When the P_Se defect (next to 1 Ca, 4 Mg and 1 Mn) in CaMg2MnSe4 (Fmmm, no. 69) (1 in 16) is calculated with r2SCAN meta-GGA, the net spin magnetisation per cell is 1 μB and the largest local magnetic moment (spin contribution) is 4.468 μB.
When the Au_Pt defect (site 3 of 4) in HfPt9Sn2 (P4/mmm, no. 123) (1 in 36) is calculated with optB88-vdW, the density of states within about 0.4 eV of the Fermi energy is 0.293 states/eV per atom.
When the (001) surface plane of AsCrSe (P2_13, no. 198) (6.0 Å film) is calculated with r2SCAN meta-GGA, the total magnetic moment per atom is 1.00 μB per atom.
When the (11-20) surface of NbRuGe (P-6m2) (4.2 Å film) is calculated with MGGAC, the vacuum work function is 4.68 eV.
We ran r2SCAN meta-GGA on Na2O6TeZr (R-3, no. 148) and found that its median energy of optical transitions is 9.548 eV.
We ran HSE06 hybrid DFT on Cd4ZnTe5 (I-4) and found that its cell volume per atom is 34.0 Å3/atom.
We ran r2SCAN meta-GGA on the (100) surface plane of CuPtZr4 (I422, no. 97) (6.6 Å film) and found that its density of states within about 0.2 eV of the Fermi energy is 1.125 states/eV per atom.
We ran DFT (PBEsol) on the (10-10) surface plane of GaOSc3 (P6_3/mmc, no. 194) (21.0 Å film) and found that its E_surf is 1.39 J/m2.
When the (110) surface plane of InPd2Zn (Fm-3m, no. 225) (11.1 Å film) is calculated with r²SCAN+D3(BJ), the vacuum work function is 4.60 eV.
When the (001) surface plane of GeHfO8Ti2 (Immm, no. 71) (9.8 Å film) is calculated with BEEF-vdW, the calculated smallest direct gap is 1.502 eV.
We ran HSE06 hybrid DFT on the (10-10) surface plane of Ga2Hf6Pd (P-62m, no. 189) (20.2 Å film) and found that its calculated bandgap is 0.00 eV.
When a vanadium-for-Ti substitution in half-Heusler GePtTi (F-43m, no. 216) (1 in 8) is calculated with PBEsol+SOC, the net spin magnetisation per cell is 1 μB, the largest local magnetic moment (spin contribution) is 1.125 μB and the highest atom-resolved orbital moment mL in absolute value is 0.006 μB.
We ran HSEsol on the (010) surface of LiMgInO3 (Imm2) (4.3 Å film) and found that its E_vac − E_VBM is 6.28 eV.
We ran HSE06 hybrid DFT on Mo substituting for Sb in ZrSbSe (C2/m) (1 in 10) and found that its density of states within about 0.4 eV of the Fermi energy is 0.189 states/eV per atom.
We ran HSEsol on the (100) surface plane of Cu2S3Si (Cmc2_1, no. 36) (10.8 Å film) and found that its calculated smallest direct gap is 3.045 eV. In experiments on bulk Cu2S3Si (Cc), the band gap is 2.56 eV (powder).
When the Mn_Cu defect in CuHfInSe4 (Imma, no. 74) (1 in 4) is calculated with r2SCAN meta-GGA, the unit-cell parameter a is 7.650 Å, the b-axis lattice constant is 7.828 Å, the lattice parameter c is 11.27 Å, the average distance from the dopant site to its 4 nearest neighbors is 2.520 Å and the volume change per atom is 1.390 %.